MoRh3Al2 (P4/mmm) was studied in hybrid DFT (HSE06), where its atomic volume equals 13.4 Å³/atom.

BaSrSn (F-43m) was studied in DFT (PBEsol), where its polycrystalline shear modulus in the Voigt-Reuss-Hill approximation equals 11.90 GPa, its aggregate Young's modulus Y (VRH) equals 30.67 GPa, its elastic constant C11 equals 46.34 GPa, its elastic constant C12 equals 13.02 GPa and its elastic constant C44 equals 9.48 GPa.

Within PET-OMAD-S (machine-learned potential), hexagonal CMo2Zn (P-6m2) is found to have a heat of formation of -0.02 eV atom⁻¹.

Within DFT (PBEsol), hexagonal BaHPSr (P63mc) is found to have a computed direct band gap of 1.820 eV.

hexagonal Hf2N6NbV3 (P-6m2) was studied in PET-OMAD-S (machine-learned potential), where its heat of formation equals -1.41 eV atom⁻¹.

Within mTASK, tetragonal BaNiP2V (I-4m2) (+0.8% (110) biaxial strain) is found to have a density of states within about 0.2 eV of the Fermi energy of 0.314 states/eV per atom, a spin polarization ratio near the Fermi energy of 11.42 % and a largest on-site spin moment of 1.773 μB.

SrSc2TiO6 (P-3m1) was studied in DFT (LDA), where its heat of formation equals -3.42 eV atom⁻¹.

Within mBEEF, WRuIrCu (Pmmm) is found to have a density of states within about 0.2 eV of the Fermi energy of 0.529 states/eV per atom and an average v_F of 3.727 10⁵ m/s.

Within r²SCAN+D3(BJ), monoclinic In2S3Se3Y2 (Cm) is found to have an electron band mass of 0.22 m0.

PtAl7 (C2/m) was studied in DFT (r2SCAN), where its density of states within about 0.2 eV of the Fermi energy equals 0.314 states/eV per atom.

ferroelectric orthorhombic HfO2 (uniaxial strain ∥ [010]: -3%) was studied in DFT (r2SCAN), where its atomic volume equals 10.8 Å³/atom. In the lab, unstrained HfO2 (P21/c) shows a volume of 11.53 Å³/atom (diffraction).

Within DFT (r2SCAN), AgPd5Al4 (P4/mmm) is found to have an e-ph resistivity at room temperature (I ∥ ab) of 7.265 μΩ-cm, a phonon-induced electrical resistivity in the c direction at room temperature of 8.684 μΩ-cm, a dimensionless electron–phonon coupling λ_el-ph of 0.342 and a mean free path l_e of conduction electrons at room temperature of 15.61 nm.

trigonal Mg2SeTe (P3m1) was studied in hybrid DFT (HSE06) (remark: without LO-TO splitting), where its ω_max(Γ) equals 293 cm^-1.

Within PET-OMAD-S (machine-learned potential), cubic Mn2SiW (Fm-3m) is found to have an incompressibility of 273 GPa.

Within DFT (PBEsol), cubic Hf2MoPt (Fm-3m) is found to have an elastic constant C44 of 84.85 GPa, a Hill-averaged Poisson ratio of 0.301, a longitudinal wave speed c_L in a polycrystal of 4.520 km/s, a polycrystalline shear wave velocity of 2.412 km/s and a Debye temperature Θ_D from the average sound velocity of 309.7 K.

Within DFT (LDA), tetragonal AgCa2Cd (P4/mmm) is found to have an atomic volume of 24.1 Å³/atom.

In3Zn (Pm-3m) was studied in r²SCAN+D3(BJ)-ATM, where its heat of formation equals 0.10 eV atom⁻¹.

tetragonal Cd4S4TeZn (I-4) was studied in hybrid DFT (HSE06), where its electron band mass equals 0.15 m0.

hexagonal GaSSeTl (P63mc) was studied in HSE06+D3(BJ), where its heat of formation equals -0.44 eV atom⁻¹.

Within MACE-MPA-0 (machine-learned potential), orthorhombic AsB3Bi3In (Amm2) is found to have a polycrystalline shear modulus in the Voigt-Reuss-Hill approximation of 21.64 GPa, an aggregate Young's modulus Y (VRH) of 57.40 GPa, a Hill-averaged Poisson ratio of 0.326, a longitudinal wave speed c_L in a polycrystal of 3.292 km/s, a polycrystalline shear wave velocity of 1.672 km/s and a Debye temperature Θ_D from the average sound velocity of 196.8 K.

Within PBEsol+D3(BJ), monoclinic Al4As6BGa (Cm) is found to have an orientationally averaged effective hole mass (harmonic average) of 0.203 m0.

Within vdW-DF2, tetragonal NiRuSi2 (P4mm) is found to have a (ρλ)_ab of 21.13 10⁻¹⁶ Ω m² and a ρ_0λ along c of 12.87 10⁻¹⁶ Ω m².

Within optB88-vdW, Cu2VS4 (P-42m) is found to have a heat of formation of -0.70 eV atom⁻¹.

Cs3SbTe3 (R3m) was studied in DFT (PBEsol) (remark: doubtful), where its ⟨ε_∞⟩ equals 5.464 and its mean long-wavelength refractive index equals 2.338.